crystal & symmetry & case & functional & remark & result & lab value \\
\hline
r-boron nitride & - & - & optB86b-vdW & - & minimum optical phonon frequency ω_min at the Γ point (imaginary modes negative) 736.6 cm-1 & - \\
Ag2CuAl & Cm & Cm configuration, 100% heteroatomic pairs & r2SCAN & - & a 9.574 Å; b-axis length 2.978 Å; length of lattice vector c 4.552 Å; calculated density 8.403 g/cm3; mean NN distance 2.607 Å & - \\
YHg & Pm-3m & on the lattice of YZn & PBEsol & - & mean NN distance 3.047 Å; average distance from the Hg site to its 8 nearest neighbors 3.047 Å & - \\
tungsten(IV) sulfide & P6_3/mmc & (0001)-plane biaxial strain: +2.4% & GFN1-xTB (tight binding) & without LO-TO splitting & maximum zone-center phonon frequency (no LO-TO splitting) 435 cm-1 & unstrained WS2 (P63/mmc): highest zone-centre phonon = 438.3 cm⁻¹ (powder, 300 K, infrared reflectance) \\